SrO in P63/mmc, starting from the P63/mmc structure
functional: r2SCAN
remark: without LO-TO splitting
highest Γ-point phonon frequency: 323 cm-1
experiment: SrO (Fm-3m): highest zone-centre phonon = 224.2 cm⁻¹ (TO mode)

Nb3TiMo4 in P4/mmm
functional: r2SCAN
remark: without LO-TO splitting
highest Γ-point phonon frequency: 277 cm-1

Sb4Se4Br3Cl in Cm
functional: rVV10
remark: without LO-TO splitting
highest Γ-point phonon frequency: 210 cm-1

Y2CuZnAs2O2 in P-4m2, (110) in-plane biaxial strain of +2.4%
functional: PBEsol
remark: without LO-TO splitting
highest Γ-point phonon frequency: 543 cm-1

Mg2HgO3 in R-3m
functional: SevenNet-0 (machine-learned potential)
remark: without LO-TO splitting
highest Γ-point phonon frequency: 667 cm-1

In2AlAs3 in Cm
functional: PBEsol
remark: without LO-TO splitting
highest Γ-point phonon frequency: 247 cm-1

Nb2V3Al in R-3m, ε_biax = +2.4% in the (11-20) plane, all other strains zero
functional: PBEsol
remark: without LO-TO splitting
highest Γ-point phonon frequency: 417 cm-1

CaLaIr in I4mm
functional: MACE-MPA-0 (machine-learned potential)
remark: without LO-TO splitting
highest Γ-point phonon frequency: 193 cm-1

NbSi2 in Cmcm
functional: PET-OMat-S (machine-learned potential)
remark: without LO-TO splitting
highest Γ-point phonon frequency: 422 cm-1

ordered Si0.5Sn0.5 in R-3m
functional: PBEsol
remark: without LO-TO splitting
highest Γ-point phonon frequency: 380 cm-1

MgZn2Se3 in I-4m2, (001) in-plane biaxial strain of -2%
functional: PBEsol
remark: without LO-TO splitting
highest Γ-point phonon frequency: 332 cm-1

SnSb2S2Te2 in R3m, +2.4% uniaxial strain along [1-100], other dimensions held
functional: rVV10
remark: without LO-TO splitting
highest Γ-point phonon frequency: 220 cm-1

Nb5Si in Cmmm
functional: PBEsol
remark: without LO-TO splitting
highest Γ-point phonon frequency: 296 cm-1

Y3Rh2Ag in P4/mmm
functional: PBEsol
remark: without LO-TO splitting
highest Γ-point phonon frequency: 189 cm-1

CrB-type YGe
functional: HSEsol
remark: without LO-TO splitting
highest Γ-point phonon frequency: 219 cm-1

NbMnRuIr in F-43m, ε_biax = +1% in the (111) plane, all other strains zero
functional: PET-OMat-S (machine-learned potential)
remark: without LO-TO splitting
highest Γ-point phonon frequency: 211 cm-1

Fr2AgCl5 in P4/mmm
functional: r2SCAN
remark: without LO-TO splitting
highest Γ-point phonon frequency: 280 cm-1

HfTeHBr in R3m
functional: rev-vdW-DF2
remark: without LO-TO splitting
highest Γ-point phonon frequency: 1011 cm-1

ordered In0.5Ga0.5S0.25Se0.75 in Pm, (001) in-plane biaxial strain of -2%
functional: rVV10
remark: without LO-TO splitting
highest Γ-point phonon frequency: 289 cm-1

TaFeCoSi in F-43m
functional: HSE06
remark: without LO-TO splitting
highest Γ-point phonon frequency: 289 cm-1

ordered In0.2Ga0.8P0.2As0.8 in R3m, (0001) in-plane biaxial strain of -0.75%
functional: r2SCAN
remark: without LO-TO splitting
highest Γ-point phonon frequency: 364 cm-1

NaO in P-6m2
functional: PBEsol
remark: without LO-TO splitting
highest Γ-point phonon frequency: 780 cm-1
experiment: NaO (P-62m): highest zone-centre phonon = 794 cm⁻¹ (powder, Raman)

CaAgIn5 in P4/mmm
functional: PET-OMat-S (machine-learned potential)
remark: without LO-TO splitting
highest Γ-point phonon frequency: 168 cm-1

Rb2CaMgF6 in Fm-3m, P = 3 GPa
functional: r2SCAN
remark: without LO-TO splitting
highest Γ-point phonon frequency: 510 cm-1

Ca3Ga2O6 in I4/mmm, P = 9 GPa
functional: r2SCAN
remark: without LO-TO splitting
highest Γ-point phonon frequency: 748 cm-1

Sc3GaAl2N6 in P-3m1
functional: PET-OMAD-S (machine-learned potential)
remark: without LO-TO splitting
highest Γ-point phonon frequency: 706 cm-1

CoNiCuGa2 in P3m1
functional: PBEsol
remark: without LO-TO splitting
highest Γ-point phonon frequency: 304 cm-1

GeBi2SeTe3 in R3m, (11-20) in-plane biaxial strain of +2.4%
functional: rVV10
remark: without LO-TO splitting
highest Γ-point phonon frequency: 165 cm-1

CuAg2C3N3S3 in Cm, (001) in-plane biaxial strain of +3.6%
functional: r2SCAN
remark: without LO-TO splitting
highest Γ-point phonon frequency: 2201 cm-1

BiCuHfS4 in Imma
functional: PBEsol
remark: without LO-TO splitting
highest Γ-point phonon frequency: 347 cm-1

BaAgSb in P-6m2
functional: PET-OMAD-S (machine-learned potential)
remark: without LO-TO splitting
highest Γ-point phonon frequency: 153 cm-1

In2Ga3As2Sb3 in R3m
functional: r2SCAN
remark: without LO-TO splitting
highest Γ-point phonon frequency: 250 cm-1